Relaxed structures from a DFT study of interstitial Ru in GeAsSe (Pnna)

They can include metastable forms and reference structures, such as a clean host or a free molecule. Learned potentials proposed many of the starting structures, and made any amorphous part.

A periodic cell (As16Ge16RuSe16, charge -3, net moment 1 μB), relaxed in r2SCAN+rVV10 with forces of up to 0.17 eV/Å left:
49
Lattice="10.1717 0 0 0 10.1885 0 0 0 11.9088" pbc="T T T"
Se 1.787 1.93 0.913
Se 5.4 8.76 1.132
Se 0.443 8.462 1.156
Se 7.269 1.615 1.394
As 9.787 4.228 1.431
As 4.791 4.104 1.479
As 3.102 5.896 1.456
As 8.033 5.945 1.537
Ge 1.595 10.179 2.388
Ge 3.579 2.22 2.579
Ge 6.361 0.003 2.9
Ge 8.847 2.501 2.925
Ge 4.119 7.611 2.9
Ge 9.224 7.611 2.889
Ge 1.394 4.998 2.99
Ge 6.415 4.97 3.132
Ru 3.945 10.02 3.121
As 10.095 0.757 4.171
As 8.234 9.321 4.325
Se 2.312 3.332 4.387
Se 0.428 6.528 4.525
Se 7.474 3.474 4.637
Se 5.553 6.649 4.553
As 2.641 9.306 5.06
As 4.181 0.913 5.369
As 5.418 9.556 7.06
Se 4.676 3.581 7.315
Se 2.904 6.641 7.3
Se 7.853 6.733 7.337
As 7.289 0.954 7.405
Se 9.887 3.575 7.357
As 0.348 9.371 7.532
As 1.977 1.055 7.617
Ge 8.838 5.168 8.763
Ge 3.824 0.03 8.9
Ge 6.162 2.564 8.88
Ge 3.794 5.106 8.904
Ge 1.481 7.678 8.909
Ge 6.327 7.752 8.992
Ge 8.778 10.146 9.119
Ge 0.924 2.596 9.175
As 7.231 4.198 10.369
As 0.32 6.082 10.37
Se 4.754 1.533 10.493
As 2.041 4.335 10.51
As 5.507 5.903 10.475
Se 3.005 8.617 10.476
Se 8.014 8.522 10.627
Se 9.509 1.614 10.651

A periodic cell (As16Ge16RuSe16, charge +3, net moment 1 μB), relaxed in r2SCAN+rVV10 with forces of up to 0.30 eV/Å left:
49
Lattice="10.1717 0 0 0 10.1885 0 0 0 11.9088" pbc="T T T"
Se 5.546 8.512 1.339
Se 2.052 1.547 1.383
Se 7.375 1.501 1.384
Se 0.349 8.429 1.531
As 4.707 4.157 1.576
As 2.94 5.873 1.583
As 8.031 5.89 1.728
As 9.796 4.182 1.777
Ge 6.38 10.129 2.844
Ge 1.236 10.13 2.917
Ge 3.591 2.464 2.956
Ge 4.06 7.584 2.956
Ge 8.674 2.469 3.134
Ge 9.029 7.587 3.174
Ge 1.347 5.046 3.297
Ge 6.309 4.987 3.258
As 4.689 0.831 4.416
As 2.976 9.241 4.411
As 9.77 0.796 4.565
As 7.961 9.283 4.559
Se 2.311 3.46 4.72
Se 5.376 6.609 4.693
Se 7.201 3.404 4.755
Se 0.523 6.771 4.81
Se 10.108 3.903 7.094
Se 7.917 6.53 7.16
Ru 0.326 6.461 7.276
Se 2.874 6.705 7.328
Se 4.662 3.425 7.374
As 2.235 0.842 7.45
As 7.159 0.894 7.533
As 0.402 9.288 7.456
As 5.473 9.285 7.573
Ge 8.737 4.954 8.737
Ge 1.169 2.609 8.836
Ge 3.812 5.076 8.83
Ge 8.886 0.008 9.037
Ge 6.679 7.658 8.962
Ge 6.065 2.493 9.074
Ge 1.532 7.788 9.064
Ge 3.813 0.004 9.21
As 0.335 5.958 10.211
Se 9.736 1.751 10.373
As 2.115 4.25 10.389
As 5.489 6.031 10.36
As 7.154 4.22 10.482
Se 8.165 8.553 10.567
Se 4.69 1.546 10.756
Se 2.855 8.682 10.776

A periodic cell (As16Ge16RuSe16, charge -4), relaxed in r2SCAN+rVV10 with forces of up to 0.14 eV/Å left:
49
Lattice="10.1717 0 0 0 10.1885 0 0 0 11.9088" pbc="T T T"
As 4.62 4.613 0.916
As 2.979 6.393 0.983
Ru 2.174 4.136 1.225
Se 2.404 1.572 1.441
Se 7.018 1.557 1.399
As 9.696 4.152 1.387
As 8.063 6.029 1.389
Se 0.355 8.81 1.396
Se 5.438 8.639 1.454
Ge 8.736 2.411 2.902
Ge 6.241 5.037 2.85
Ge 3.87 7.604 2.927
Ge 9.166 7.599 2.923
Ge 6.267 0.001 3.023
Ge 1.23 0.156 3.043
Ge 3.697 2.823 3.226
Ge 1.183 4.672 3.275
As 7.987 9.125 4.449
Se 7.274 3.592 4.453
Se 5.194 6.411 4.515
Se 0.398 6.528 4.546
As 2.904 9.226 4.494
As 4.612 0.77 4.675
As 9.642 0.761 4.734
Se 1.829 3.065 4.918
Se 8.104 6.609 7.235
As 0.523 9.466 7.17
As 5.599 9.365 7.294
As 7.284 0.994 7.41
Se 9.878 3.539 7.43
Se 4.665 3.597 7.404
As 2.27 0.975 7.466
Se 2.767 6.587 7.479
Ge 6.591 7.642 8.812
Ge 6.178 2.573 8.93
Ge 8.963 5.145 8.898
Ge 9 10.161 8.877
Ge 1.136 2.496 9.038
Ge 3.779 5.118 9.016
Ge 3.924 10.131 8.995
Ge 1.391 7.803 9.131
As 7.258 4.208 10.392
Se 8.12 8.578 10.429
As 5.585 6.002 10.463
Se 9.859 1.42 10.57
Se 4.837 1.506 10.562
As 2.066 4.184 10.607
As 0.381 5.944 10.585
Se 3.281 8.504 10.601

A periodic cell (As16Ge16RuSe16), relaxed in r2SCAN+rVV10 with forces of up to 0.11 eV/Å left:
49
Lattice="10.1717 0 0 0 10.1885 0 0 0 11.9088" pbc="T T T"
Se 2.161 1.824 1.236
Se 0.461 8.616 1.201
Se 7.209 1.687 1.255
As 8.053 6.06 1.433
Se 5.527 8.613 1.401
As 4.696 4.364 1.54
As 9.848 4.353 1.565
As 3.009 6.154 1.601
Ge 1.379 0.028 2.672
Ge 6.374 0.113 2.804
Ge 8.717 2.556 2.863
Ge 9.162 7.742 2.865
Ge 3.617 2.685 2.955
Ge 6.437 5.198 3.13
Ge 4.174 7.696 3.146
Ge 1.338 5.243 3.182
As 9.88 0.939 4.289
As 8.105 9.407 4.336
As 4.71 1.02 4.396
As 2.982 9.439 4.397
Se 2.195 3.603 4.633
Se 7.429 3.599 4.571
Se 0.327 6.793 4.619
Se 5.629 6.712 4.769
Se 4.771 3.443 7.212
Se 7.951 6.488 7.223
As 5.461 9.242 7.301
As 7.267 0.803 7.39
As 1.993 0.766 7.497
Se 2.639 6.142 7.495
As 0.371 9.097 7.532
Se 10.023 3.471 7.577
Ge 6.404 7.475 8.743
Ge 6.189 2.474 8.814
Ge 8.854 5.051 8.878
Ge 3.775 10.049 8.906
Ge 3.655 4.572 9.025
Ge 1.455 7.491 9.031
Ge 8.821 10.032 9.055
Ge 1.181 2.311 9.258
As 5.393 5.848 10.304
Se 4.685 1.477 10.448
As 7.147 4.122 10.388
As 10.062 6.388 10.538
Se 3.017 8.487 10.522
Se 7.589 8.61 10.468
Se 9.713 1.3 10.671
Ru 2.778 3.15 10.749
As 1.434 4.811 11.55

A periodic cell (As16Ge16RuSe16, net moment 2 μB), relaxed in r2SCAN+rVV10 with forces of up to 0.27 eV/Å left:
49
Lattice="10.1717 0 0 0 10.1885 0 0 0 11.9088" pbc="T T T"
Se 7.252 1.621 1.313
Se 2.112 1.74 1.27
Se 0.403 8.612 1.268
Se 5.46 8.612 1.293
As 4.597 4.282 1.427
As 8.071 5.958 1.457
As 2.887 6.053 1.541
As 9.79 4.193 1.605
Ge 1.258 0.042 2.759
Ge 6.337 0.03 2.783
Ge 3.589 2.618 2.932
Ge 9.13 7.656 2.912
Ge 8.633 2.533 3.033
Ge 6.338 5.136 3.042
Ge 4.048 7.709 2.988
Ge 1.272 5.138 3.181
As 9.754 0.85 4.424
As 4.685 0.961 4.382
As 8 9.284 4.365
As 2.935 9.393 4.374
Se 2.244 3.579 4.646
Se 7.171 3.557 4.606
Se 0.334 6.725 4.635
Se 5.457 6.68 4.617
Se 4.789 3.504 7.236
Se 8.005 6.496 7.225
As 5.523 9.274 7.306
As 7.308 0.871 7.376
As 2.098 0.849 7.499
Se 2.685 6.205 7.515
As 0.445 9.211 7.469
Se 10.137 3.518 7.644
Ge 6.503 7.532 8.744
Ge 6.222 2.521 8.815
Ge 8.914 5.087 8.904
Ge 3.832 10.059 8.911
Ge 1.47 7.587 8.996
Ge 8.905 10.125 9.015
Ge 3.755 4.687 9.057
Ge 1.306 2.339 9.323
As 5.483 5.943 10.325
Se 4.729 1.499 10.445
As 7.19 4.168 10.392
Se 7.725 8.665 10.438
Se 3.026 8.531 10.531
As 10.1 6.496 10.555
Se 9.796 1.332 10.687
Ru 2.936 3.245 10.783
As 1.409 4.842 11.393

A periodic cell (As32Ge32RuSe32), relaxed in r2SCAN+rVV10:
97
Lattice="10.1717 10.1885 0 10.1717 -10.1885 0 10.1717 0 -11.9088" pbc="T T T"
Se 20.711 -1.628 -10.723
Se 22.525 1.728 -10.71
Se 25.807 -1.612 -10.616
Se 12.397 1.561 -10.553
Se 17.398 1.61 -10.595
Se 27.624 1.581 -10.631
Se 20.77 8.594 -10.564
Se 15.634 -1.609 -10.504
As 19.978 -5.995 -10.368
As 14.837 -5.867 -10.369
As 18.236 -4.245 -10.399
As 23.31 -4.247 -10.38
As 18.187 6.022 -10.409
As 13.146 -4.067 -10.263
As 14.885 4.2 -10.349
As 19.968 4.284 -10.314
Ge 21.638 -0.014 -9.285
Ge 16.548 0.016 -9.074
Ge 26.711 0.002 -9.139
Ge 18.863 -7.658 -8.955
Ge 24.393 -2.566 -8.954
Ge 19.335 -2.547 -8.993
Ge 11.508 -0.017 -9.04
Ge 18.853 2.519 -8.959
Ge 23.951 2.601 -8.979
Ge 13.786 2.559 -8.894
Ge 19.295 7.667 -8.947
Ge 16.575 -5.059 -8.756
Ge 21.64 -5.103 -8.765
Ge 16.553 5.111 -8.764
Ge 14.298 -2.509 -8.731
Ge 21.647 5.173 -8.71
As 23.267 -0.844 -7.614
As 20.035 0.865 -7.602
As 25.025 0.895 -7.57
As 8.027 -0.858 -7.514
As 18.284 -0.865 -7.537
As 9.782 0.88 -7.502
As 13.186 -0.796 -7.375
As 14.929 0.942 -7.45
Se 17.435 -6.712 -7.301
Se 20.751 -3.473 -7.309
Se 22.526 3.508 -7.296
Se 17.536 3.559 -7.273
Se 15.614 6.684 -7.265
Se 10.482 -3.488 -7.229
Se 15.814 -3.48 -7.158
Se 12.367 3.525 -7.245
Se 14.86 -6.812 -4.665
Se 7.933 -3.633 -4.688
Se 13.029 -3.636 -4.699
Se 19.962 3.396 -4.663
Se 14.924 3.458 -4.696
Se 18.208 -3.623 -4.606
As 15.656 -0.977 -4.551
As 17.427 0.775 -4.538
As 5.406 -0.983 -4.422
As 10.482 -1.023 -4.414
As 7.179 0.737 -4.421
As 22.445 0.744 -4.388
As 12.167 0.754 -4.428
Se 10.021 3.468 -4.371
Se 12.833 6.198 -4.359
As 20.753 -1.049 -4.34
Ge 8.864 -5.191 -3.182
Ge 13.951 -5.205 -3.194
Ge 16.693 -2.633 -3.064
Ge 16.362 2.469 -3.128
Ge 11.189 -7.747 -2.984
Ge 6.46 -2.732 -3.041
Ge 11.64 -2.667 -3.021
Ge 13.95 -0.133 -2.986
Ge 6.107 2.432 -2.996
Ge 8.892 5.023 -3.026
Ge 19.028 -0.076 -2.853
Ge 13.831 4.586 -2.868
Ge 8.815 -0.167 -2.795
Ge 3.781 -0.103 -2.786
Ge 11.625 7.51 -2.817
Ge 11.346 2.322 -2.694
As 12.291 -6.061 -1.571
As 10.54 -4.316 -1.583
As 15.607 -4.286 -1.603
As 17.385 4.099 -1.576
As 15.593 5.797 -1.557
As 7.149 4.121 -1.544
Se 7.858 -1.777 -1.363
Se 13.114 -1.695 -1.417
Se 14.914 1.462 -1.448
Se 2.945 -1.691 -1.253
Se 17.849 -1.45 -1.345
Se 9.677 1.375 -1.251
Se 4.699 1.499 -1.315
Se 19.936 1.497 -1.334
As 10.078 6.349 -1.335
Ru 12.956 3.116 -1.189
As 11.635 4.749 -0.343

A periodic cell (As16Ge16RuSe16, charge -3, net moment 1 μB), relaxed in r2SCAN+rVV10 with forces of up to 0.17 eV/Å left:
49
Lattice="10.1717 0 0 0 10.1885 0 0 0 11.9088" pbc="T T T"
Se 2.251 1.765 1.004
Se 7.396 1.494 1.433
As 4.627 4.396 1.442
Se 0.418 8.638 1.446
Se 5.408 8.569 1.435
As 9.775 4.125 1.459
As 8.086 5.945 1.482
As 2.879 6.143 1.484
Ge 3.613 2.587 2.756
Ge 1.259 0.136 2.948
Ge 6.353 10.171 2.88
Ge 1.252 5.091 3.03
Ge 9.118 7.605 2.984
Ge 6.376 5.113 3.093
Ge 8.76 2.494 3.201
Ge 4.019 7.627 3.182
As 4.696 1.043 4.372
Se 2.237 3.512 4.491
As 7.935 9.149 4.485
As 3.005 9.411 4.515
Se 7.065 3.457 4.635
Se 0.301 6.533 4.639
As 9.662 0.679 4.678
Se 5.584 6.65 4.737
Se 4.819 3.549 7.21
Se 7.986 6.508 7.192
As 5.515 9.326 7.238
As 0.444 9.223 7.338
As 2.07 0.884 7.445
As 7.292 0.919 7.353
Se 2.718 6.258 7.442
Se 10.025 3.525 7.631
Ge 6.458 7.562 8.688
Ge 6.226 2.568 8.813
Ge 8.925 5.167 8.936
Ge 1.476 7.624 8.937
Ge 3.839 10.138 8.853
Ge 8.907 10.104 8.929
Ge 3.682 4.672 9.009
Ge 1.285 2.38 9.274
As 5.425 5.98 10.269
Se 4.719 1.558 10.426
As 7.158 4.237 10.386
Se 7.676 8.7 10.378
Se 3.078 8.565 10.454
Se 9.795 1.28 10.618
As 0.019 6.527 10.554
Ru 2.865 3.264 10.713
As 1.396 4.884 11.538

A periodic cell (As32Ge32RuSe32, charge -3, net moment 1 μB), relaxed in r2SCAN+rVV10:
97
Lattice="10.1717 10.1885 0 10.1717 -10.1885 0 10.1717 0 -11.9088" pbc="T T T"
Se 22.642 1.709 -10.965
Se 27.645 1.565 -10.667
Se 10.582 -1.552 -10.565
Se 25.775 -1.579 -10.646
As 14.816 -5.817 -10.47
Se 20.682 -1.528 -10.493
Se 12.402 1.562 -10.533
As 19.961 -5.959 -10.363
As 23.304 -4.23 -10.362
As 13.054 -4.077 -10.415
Se 15.59 -1.642 -10.398
Se 17.54 1.55 -10.366
As 19.923 4.118 -10.401
As 18.22 5.942 -10.396
As 18.225 -4.204 -10.343
As 14.895 4.223 -10.34
Ge 26.696 0.011 -9.158
Ge 23.928 2.581 -9.174
Ge 21.525 0.204 -9.052
Ge 18.853 -7.653 -8.983
Ge 24.356 -2.501 -8.959
Ge 11.51 -0.015 -9.008
Ge 16.544 -0.038 -8.966
Ge 19.293 7.636 -8.967
Ge 19.306 -2.554 -8.866
Ge 13.818 2.56 -8.897
Ge 21.589 5.099 -8.856
Ge 16.5 -5.053 -8.782
Ge 21.63 -5.094 -8.753
Ge 14.182 -2.599 -8.668
Ge 16.566 5.1 -8.735
Ge 18.925 2.53 -8.607
As 25.011 0.958 -7.637
As 8.023 -0.864 -7.543
As 23.287 -0.812 -7.549
As 9.757 0.893 -7.507
Se 17.402 -6.721 -7.352
As 18.128 -1.026 -7.353
As 14.903 0.952 -7.408
Se 22.543 3.473 -7.425
Se 10.51 -3.538 -7.298
As 13.161 -0.781 -7.326
Se 12.386 3.528 -7.26
Se 15.623 6.75 -7.31
Se 20.733 -3.545 -7.225
As 19.86 0.686 -7.202
Se 15.771 -3.55 -7.102
Se 17.271 3.531 -7.136
Se 13.043 -3.568 -4.683
Se 7.975 -3.516 -4.672
Se 19.98 3.518 -4.696
Se 14.946 3.618 -4.712
Se 14.899 -6.712 -4.64
Se 18.264 -3.55 -4.576
As 15.664 -0.921 -4.561
As 17.401 0.871 -4.564
As 20.809 -0.89 -4.451
As 5.442 -0.891 -4.429
As 10.501 -0.941 -4.413
As 7.215 0.833 -4.417
As 12.182 0.835 -4.426
As 22.519 0.89 -4.44
Se 12.933 6.388 -4.368
Se 10.073 3.561 -4.316
Ge 8.874 -5.104 -3.178
Ge 13.991 -5.107 -3.162
Ge 16.336 2.565 -3.152
Ge 16.747 -2.537 -3.057
Ge 11.227 -7.627 -3.036
Ge 6.498 -2.617 -3.019
Ge 11.645 -2.587 -3.013
Ge 13.962 -0.06 -2.997
Ge 6.167 2.536 -2.981
Ge 8.985 5.137 -2.96
Ge 19.067 0.037 -2.937
Ge 13.833 4.71 -2.868
Ge 11.635 7.664 -2.86
Ge 8.849 -0.068 -2.784
Ge 3.815 0.013 -2.802
Ge 11.433 2.391 -2.635
As 12.307 -5.978 -1.568
As 10.552 -4.239 -1.572
As 15.665 -4.192 -1.585
As 17.385 4.185 -1.596
As 15.626 5.911 -1.568
Se 14.867 1.589 -1.48
As 7.209 4.21 -1.51
Se 9.802 -8.594 -1.395
Se 13.104 -1.607 -1.41
Se 17.913 -1.314 -1.377
Se 7.885 -1.659 -1.336
Se 2.971 -1.553 -1.266
Se 4.756 1.59 -1.31
As 10.177 6.499 -1.306
Se 9.689 1.463 -1.237
Ru 13.02 3.256 -1.187
As 11.57 4.841 -0.339

A periodic cell (As16Ge16RuSe16, charge -1, net moment 1 μB), relaxed in r2SCAN+rVV10 with forces of up to 0.11 eV/Å left:
49
Lattice="10.1717 0 0 0 10.1885 0 0 0 11.9088" pbc="T T T"
Se 2.175 1.661 1.268
Se 0.39 8.598 1.273
Se 7.223 1.615 1.357
Se 5.437 8.571 1.402
As 9.757 4.157 1.522
As 4.638 4.289 1.501
As 8.033 5.931 1.496
As 2.922 6.061 1.54
Ge 1.277 0.012 2.775
Ge 6.334 0.014 2.837
Ge 3.589 2.603 2.948
Ge 9.113 7.641 2.913
Ge 8.639 2.54 3.051
Ge 1.244 5.11 3.104
Ge 4.065 7.629 3.134
Ge 6.347 5.123 3.155
As 9.769 0.836 4.428
As 4.666 0.95 4.415
As 8.023 9.273 4.396
As 2.929 9.378 4.434
Se 2.188 3.566 4.62
Se 0.328 6.677 4.608
Se 7.196 3.521 4.684
Se 5.559 6.681 4.763
Se 4.827 3.529 7.179
Se 8.01 6.552 7.239
As 5.521 9.283 7.303
As 7.303 0.872 7.382
Se 2.705 6.27 7.422
As 2.067 0.838 7.453
Se 10.058 3.537 7.541
As 0.415 9.2 7.452
Ge 6.218 2.541 8.801
Ge 6.503 7.569 8.776
Ge 8.922 5.105 8.889
Ge 3.822 10.109 8.885
Ge 3.728 4.713 8.957
Ge 1.473 7.576 8.963
Ge 8.898 10.126 9.027
Ge 1.285 2.409 9.205
As 5.462 5.93 10.289
Se 4.732 1.524 10.436
As 7.193 4.179 10.383
As 10.155 6.451 10.526
Se 3.034 8.545 10.482
Se 7.677 8.731 10.486
Se 9.804 1.397 10.632
Ru 2.913 3.284 10.63
As 1.481 4.843 11.472

A periodic cell (As16Ge16RuSe16, charge +1, net moment 1 μB), relaxed in r2SCAN+rVV10 with forces of up to 0.14 eV/Å left:
49
Lattice="10.1717 0 0 0 10.1885 0 0 0 11.9088" pbc="T T T"
Se 7.218 1.659 1.214
Se 0.465 8.595 1.216
Se 2.107 1.826 1.259
Se 5.538 8.617 1.288
As 4.639 4.282 1.448
As 8.077 6.039 1.393
As 9.859 4.335 1.617
As 2.951 6.072 1.569
Ge 1.339 0.024 2.688
Ge 6.366 0.085 2.752
Ge 8.688 2.517 2.858
Ge 9.158 7.71 2.87
Ge 3.601 2.65 2.955
Ge 6.403 5.156 3.014
Ge 4.132 7.734 2.987
Ge 1.339 5.215 3.238
As 9.831 0.911 4.304
As 8.06 9.368 4.318
As 4.715 0.98 4.372
As 2.976 9.403 4.355
Se 7.374 3.598 4.518
Se 5.505 6.665 4.613
Se 0.313 6.777 4.639
Se 2.235 3.59 4.666
Se 7.965 6.468 7.222
Se 4.749 3.478 7.259
As 5.485 9.256 7.319
As 7.271 0.843 7.406
As 2.05 0.806 7.522
As 0.413 9.151 7.521
Se 2.627 6.15 7.56
Se 10.099 3.504 7.656
Ge 6.442 7.483 8.735
Ge 6.188 2.505 8.837
Ge 8.865 5.07 8.908
Ge 3.803 10.05 8.932
Ge 8.864 10.084 9.034
Ge 3.688 4.622 9.093
Ge 1.451 7.547 9.056
Ge 1.239 2.307 9.327
As 5.434 5.896 10.335
As 7.164 4.142 10.414
Se 7.706 8.581 10.433
Se 4.688 1.499 10.477
As 10.018 6.485 10.595
Se 3.014 8.518 10.558
Se 9.751 1.299 10.703
Ru 2.831 3.195 10.859
As 1.353 4.801 11.517

A periodic cell (As16Ge16RuSe16, charge -3, net moment 1 μB), relaxed in r2SCAN+rVV10 with forces of up to 0.13 eV/Å left:
49
Lattice="10.1717 0 0 0 10.1885 0 0 0 11.9088" pbc="T T T"
Se 6.214 7.663 0.743
Ru 4.509 9.332 1.133
Se 2.75 1.016 1.426
Se 0.376 8.611 1.381
Se 7.118 1.68 1.491
As 4.58 4.332 1.47
As 8.211 5.743 1.453
As 2.802 5.997 1.611
As 9.883 3.953 1.774
Ge 3.828 7.904 2.823
Ge 5.973 10.154 2.765
Ge 9.064 7.546 2.9
Ge 6.32 5.189 2.981
Ge 1.269 10.118 3.01
Ge 3.85 2.478 3.108
Ge 8.533 2.523 3.187
Ge 1.274 5.037 3.274
As 7.786 9.165 4.253
Se 5.416 6.852 4.396
As 9.576 0.731 4.482
Se 2.211 3.368 4.651
Se 7.114 3.673 4.704
Se 0.254 6.66 4.681
As 2.816 9.189 4.695
As 4.617 0.748 4.765
Se 2.721 6.611 7.187
Se 4.633 3.425 7.327
Se 9.801 3.602 7.348
Se 7.907 6.731 7.404
As 5.647 9.434 7.412
As 2.224 1.023 7.521
As 7.324 1.081 7.479
As 0.502 9.425 7.498
Ge 3.89 5.217 8.767
Ge 8.89 5.179 8.875
Ge 1.518 7.692 8.935
Ge 3.941 0.05 9.013
Ge 8.976 0.097 9.05
Ge 1.103 2.67 9.004
Ge 6.162 2.662 8.986
Ge 6.552 7.796 9.112
As 2.159 4.354 10.419
As 0.408 6.069 10.441
As 7.242 4.286 10.495
Se 3.211 8.542 10.533
Se 4.823 1.529 10.642
Se 9.876 1.637 10.616
As 5.48 6.067 10.642
Se 8.102 8.802 10.658

A periodic cell (As32Ge32RuSe32, charge -1, net moment 1 μB), relaxed in r2SCAN+rVV10:
97
Lattice="10.1717 10.1885 0 10.1717 -10.1885 0 10.1717 0 -11.9088" pbc="T T T"
Se 17.517 1.498 -10.703
Se 15.62 -1.644 -10.643
Se 12.368 1.585 -10.596
Se 27.669 1.612 -10.556
Se 20.736 8.563 -10.555
Se 25.803 -1.528 -10.467
Se 22.552 1.463 -10.533
As 13.101 -4.238 -10.354
As 19.939 4.229 -10.372
As 18.19 5.973 -10.358
As 14.848 -5.984 -10.347
As 20.056 -5.933 -10.25
As 18.25 -4.252 -10.338
Se 21.122 -2.053 -10.271
As 14.545 4.543 -10.342
Ru 22.989 -3.849 -10.188
Ge 16.536 -0.02 -9.19
Ge 11.477 0.008 -9.104
Ge 26.771 0.046 -9.039
Ge 18.839 2.515 -9.005
Ge 18.915 -7.605 -8.911
Ge 14.213 -2.553 -8.947
Ge 21.74 -0.101 -8.946
Ge 23.947 2.531 -8.909
Ge 13.74 2.663 -8.941
Ge 19.288 7.633 -8.899
Ge 16.548 -5.113 -8.766
Ge 24.355 -2.539 -8.819
Ge 16.415 5.119 -8.825
Ge 21.6 5.08 -8.75
Ge 19.297 -2.703 -8.747
Ge 21.701 -4.995 -8.514
As 14.905 0.924 -7.591
As 18.187 -0.881 -7.549
As 8.085 -0.85 -7.457
As 13.178 -0.843 -7.524
As 9.833 0.9 -7.491
As 19.939 0.852 -7.542
As 25.128 0.979 -7.429
Se 17.357 3.45 -7.396
Se 17.438 -6.694 -7.261
Se 15.623 -3.514 -7.282
As 23.436 -0.792 -7.33
Se 22.507 3.483 -7.268
Se 10.536 -3.532 -7.241
Se 12.257 3.338 -7.19
Se 15.74 6.73 -7.217
Se 20.362 -3.76 -6.947
Se 7.959 -3.546 -4.654
Se 9.795 3.513 -4.728
Se 14.895 3.473 -4.665
Se 13.08 6.674 -4.675
Se 14.876 -6.647 -4.619
Se 19.949 3.464 -4.643
Se 18.03 -3.516 -4.534
As 10.519 -0.866 -4.543
As 7.164 0.841 -4.472
As 12.312 0.873 -4.514
Se 13.215 -3.374 -4.426
As 5.438 -0.919 -4.404
As 20.688 -0.884 -4.39
As 22.431 0.859 -4.395
As 15.6 -0.979 -4.254
As 17.337 0.782 -4.33
Ge 8.867 -5.127 -3.16
Ge 8.902 5.051 -3.173
Ge 13.985 5.082 -3.188
Ge 11.217 2.554 -3.088
Ge 14.017 -5.112 -3.014
Ge 6.573 -2.569 -2.983
Ge 11.518 -2.505 -3.016
Ge 6.125 2.51 -3.005
Ge 16.282 2.537 -2.97
Ge 11.656 7.621 -3.017
Ge 11.199 -7.65 -2.949
Ge 8.871 0.002 -2.904
Ge 16.727 -2.596 -2.768
Ge 3.781 0 -2.806
Ge 13.898 0.068 -2.798
Ge 19.051 -0.023 -2.734
As 10.513 -4.21 -1.553
As 7.385 4.021 -1.551
As 12.298 4.196 -1.606
As 10.568 5.952 -1.59
As 15.635 5.956 -1.561
As 12.26 -5.932 -1.498
As 17.38 4.205 -1.535
As 15.774 -4.418 -1.406
Se 8.024 -1.579 -1.362
Se 9.82 1.579 -1.415
Se 9.754 -8.566 -1.282
Se 2.877 -1.609 -1.336
Se 12.449 -1.075 -1.253
Se 4.696 1.601 -1.322
Se 14.815 1.645 -1.303
Se 18.181 -1.587 -1.189
As 13.559 -3.246 -0.392

A periodic cell (As16Ge16RuSe16, charge -1, net moment 1 μB), relaxed in r2SCAN+rVV10 with forces of up to 0.18 eV/Å left:
49
Lattice="10.1717 0 0 0 10.1885 0 0 0 11.9088" pbc="T T T"
Se 7.219 1.772 1.007
As 4.854 4.159 1.132
Ru 4.716 1.744 1.342
Se 0.386 8.558 1.281
Se 5.097 9.149 1.291
As 2.992 5.817 1.388
As 8.205 5.837 1.436
Se 2.136 1.668 1.5
As 9.899 4.058 1.567
Ge 3.942 7.643 2.792
Ge 1.247 10.113 2.843
Ge 8.573 2.453 2.872
Ge 6.367 5.008 2.874
Ge 9.137 7.557 2.914
Ge 6.122 0.273 3.057
Ge 1.405 5.02 3.095
Ge 3.806 2.221 3.443
As 9.675 0.799 4.344
Se 5.562 6.734 4.304
As 7.98 9.184 4.354
Se 7.181 3.476 4.516
As 2.693 8.976 4.471
Se 0.35 6.545 4.581
Se 2.494 3.711 4.739
As 4.426 0.428 4.99
Se 9.795 3.483 7.231
Se 3.005 6.671 7.278
Se 7.965 6.713 7.254
Se 4.818 3.538 7.355
As 2.141 0.889 7.481
As 0.391 9.319 7.47
As 7.235 0.908 7.587
As 5.536 9.305 7.553
Ge 8.876 5.091 8.71
Ge 3.864 5.115 8.842
Ge 1.047 2.559 8.91
Ge 1.516 7.641 8.869
Ge 6.608 7.644 9.006
Ge 3.797 0 9.093
Ge 6.164 2.566 9.069
Ge 8.924 10.168 9.137
As 0.375 6.007 10.285
As 2.092 4.259 10.351
As 7.283 4.267 10.443
As 5.52 5.988 10.464
Se 9.834 1.605 10.59
Se 4.478 1.742 10.618
Se 2.874 8.609 10.575
Se 8.068 8.584 10.653

A periodic cell (As16Ge16RuSe16, charge +1, net moment 1 μB), relaxed in r2SCAN+rVV10:
49
Lattice="10.1717 0 0 0 10.1885 0 0 0 11.9088" pbc="T T T"
Se 5.505 8.553 1.137
Se 7.224 1.542 1.227
Se 2.125 1.568 1.249
Se 0.428 8.438 1.192
As 8.164 5.868 1.3
As 4.699 4.076 1.383
As 9.867 4.092 1.515
As 2.968 5.854 1.502
Ge 1.255 10.122 2.697
Ge 6.347 10.112 2.701
Ge 9.127 7.54 2.839
Ge 4.099 7.637 2.806
Ge 8.66 2.397 2.911
Ge 3.584 2.479 2.902
Ge 6.398 5.035 2.902
Ge 1.3 5.024 3.147
As 9.741 0.728 4.337
As 4.668 0.795 4.312
As 2.933 9.213 4.284
As 7.988 9.169 4.292
Se 5.487 6.598 4.435
Se 7.361 3.588 4.509
Se 2.251 3.481 4.62
Se 0.326 6.62 4.564
Se 4.659 3.615 7.211
Se 7.904 6.619 7.184
As 7.191 0.982 7.288
As 5.434 9.369 7.32
As 0.433 9.373 7.44
As 2.106 1.002 7.474
Se 9.931 3.907 7.531
Se 2.505 6.628 7.552
Ge 6.472 7.665 8.719
Ge 6.17 2.659 8.785
Ge 3.75 5.099 8.82
Ge 8.86 0.123 8.87
Ge 3.809 0.044 8.982
Ge 1.025 2.585 9.015
Ge 8.928 5.48 9.041
Ge 1.196 7.812 9.223
As 5.423 6.095 10.312
As 7.129 4.318 10.354
Se 7.947 8.675 10.376
Se 4.943 1.495 10.461
Se 9.657 1.615 10.535
As 2.605 3.688 10.519
Se 2.891 8.79 10.597
Ru 9.776 6.913 10.758
As 1.094 5.345 11.444
